DFT results

Q: What does HSE06+D3 give for antifluorite sodium oxide?
A: The total magnetic moment per atom is 0.00 μ_B/atom.

Task: estimate the r2SCAN, averaged at 300 K result for Zn4P2Se (P42/nmc).
Answer: average hole effective mass 0.61 mₑ

Q: What does r2SCAN+rVV10 give for KLaTe2 (R-3m)?
A: The V/N is 38.4 Å^3/atom.
Experiment gives KLaTe2 (R-3m) a volume of 38.36 Å³/atom (diffraction).

Q: What does r²SCAN give for Na2Ba2O (Fd-3m)?
A: The density ρ is 2.67 g/cc, the cohesive energy (E_coh) is 2.86 eV atom⁻¹ and the density of states at the Fermi level is 0.416 per eV per atom.

Q: What does r²SCAN give for LuYO2Cl2 (P4mm)?
A: The V/N is 16.5 Å^3/atom.

Q: What does isotropic Eliashberg theory in PBEsol give for Nb2W (I4/mmm)?
A: The superconducting transition temperature from isotropic Eliashberg theory is 1.9 K.

Task: estimate the r2SCAN, of the electrons alone, at long wavelengths result for cesium sodium bismuth chloride (Fm-3m).
Answer: double refraction 0.000 and n 1.722

Task: estimate the r2SCAN+rVV10 result for La3H8 (Immm).
Answer: free-carrier plasma frequency along the direction where it is highest 2.95 eV and plasma frequency anisotropy (ω_p,max − ω_p,min) 1.48 eV

Task: estimate the r²SCAN result for LiAgF4 (I4/mcm).
Answer: formation energy from the elements -1.86 eV atom⁻¹

Q: What does r2SCAN+D4 give for mercuric sulfate (Pmn2_1)?
A: The formation energy from the elements is -1.18 eV atom⁻¹.
Experiment gives HgSO4 (Pmn21) a formation enthalpy of -707.4 kJ/mol, or -1.222 eV/atom (powder, standard thermochemical table).

Q: What does r2SCAN+rVV10, from the optical spectrum give for RbRh2P2 (I4/mmm)?
A: The plasma frequency ω_p of the free electrons is 3.48 eV.

Q: What does PBEsol, with the gap widened to HSE06's give for epsilon-gallium selenide (carriers: electrons)?
A: The ε_∞ (scissor-corrected to the HSE06 gap) is 6.6 and the static dielectric constant with the band gap corrected to the HSE06 value is 8.7.

Q: What does r2SCAN+rVV10 give for CsInSb (P4/nmm)?
A: The calculated band gap is 0.00 eV.

Task: estimate the PBEsol result for AcNiSb (P63/mmc) (compare: mixture).
Answer: V_PBEsol 24.79 Å^3/atom and E_f (PBEsol) -0.819 eV atom⁻¹

Task: estimate the r²SCAN result for CaZn2Ge2 (I4/mmm).
Answer: density ρ 5.47 g/cc, signed distance to the hull of all other phases (positive above) 22 meV/atom, cohesive energy (E_coh) 2.93 eV atom⁻¹ and density of states at the Fermi level 0.21 per eV per atom

Task: estimate the r²SCAN result for BeZrN2 (P3m1).
Answer: formation energy from the elements -1.37 eV atom⁻¹

Q: What does r2SCAN+rVV10 give for mercury(II) tellurite (Aem2)?
A: The formation energy from the elements is -0.80 eV atom⁻¹.
Experiment gives HgTeO3 (phase not stated) a formation enthalpy of -441.62 kJ/mol.

Q: What does r2SCAN+U give for Li2TiO3 (C2/c)?
A: The density ρ is 3.52 g/cc and the signed distance to the hull of all other phases (positive above) is 5 meV/atom.
Experiment gives Li2TiO3 (β, C2/c) a density of 3.412 g/cm³ (ceramic, biphasic sample, nominal 50 mol% Li2TiO3 in Li4SiO4, XRD Rietveld refinement).

Task: estimate the HSE06 result for LiTlCaO3 (C2/m).
Answer: calculated lowest direct bandgap 2.79 eV

Task: estimate the r²SCAN result for La3Ni4As4O2 (I4/mmm).
Answer: middle plasma frequency divided by the lowest 11.2

Task: estimate the HSE06 result for LaGaTeO6 (P312).
Answer: V/N 13.3 Å^3/atom

Q: What does r²SCAN give for CsLi2(NH2)3 (Cmcm)?
A: The formation energy from the elements is -0.53 eV atom⁻¹.

Task: estimate the r2SCAN+rVV10 result for LuCCl (C2/m).
Answer: formation energy from the elements -1.48 eV atom⁻¹

Task: estimate the r²SCAN result for ullmannite-type PdSbS.
Answer: formation energy from the elements -0.45 eV atom⁻¹

Task: estimate the r2SCAN+D4 result for Ga2(NH2)Cl4 (P1).
Answer: formation energy from the elements -1.03 eV atom⁻¹

Q: What does r2SCAN+rVV10 give for RbTlTeO3 (P2_1/c)?
A: The bulk modulus B is 21 GPa.

Q: What does r2SCAN+rVV10 give for CaBrCl (Pmn21)?
A: The formation energy from the elements is -2.52 eV atom⁻¹.

Task: estimate the r²SCAN result for Ag7Sn (Fm-3m).
Answer: total magnetic moment per atom 0.00 μ_B/atom

Q: What does PBE, with polar phonons by Feynman's polaron give for gold(I) sulfate (C222)?
A: The m_p* (large electron polaron) is 1.017 mₑ and the effective mass of the large hole polaron is 1.178 mₑ.

Q: What does r²SCAN give for Cu16Si11O24 (P-4) (wavelength: 633, thickness: 10)?
A: The smallest principal value of ħω_p is 0.00 eV, the ω_p,mid/ω_p,max (principal values) is 1, the R(633 nm) is 36 %, the localized surface plasmon resonance quality factor −ε_1/ε_2 at 633 nm is 0.00, the L* colour parameter is 62 and the a* is 0.00.

Q: What does r²SCAN give for Cd3ZnGe4O12 (R3)?
A: The maximum eigenvalue of the hole effective-mass tensor is 6.25 mₑ, the separation ΔE between the top valence band and the next lower band at the hole band edge is 0.16 eV, the minimum energy separation to the next conduction band for states near the CBM is 2.45 eV, the minimum splitting between the top two valence bands near the VBM is 0.00 eV, the splitting between the spin-up and spin-down conduction band minima is 0.00 eV and the energy separation between the VBM and the opposite-spin valence band edge is 0.00 eV.

Q: What does HSE06+D3 give for suredaite (PbSnS3)?
A: The V/N is 22.2 Å^3/atom.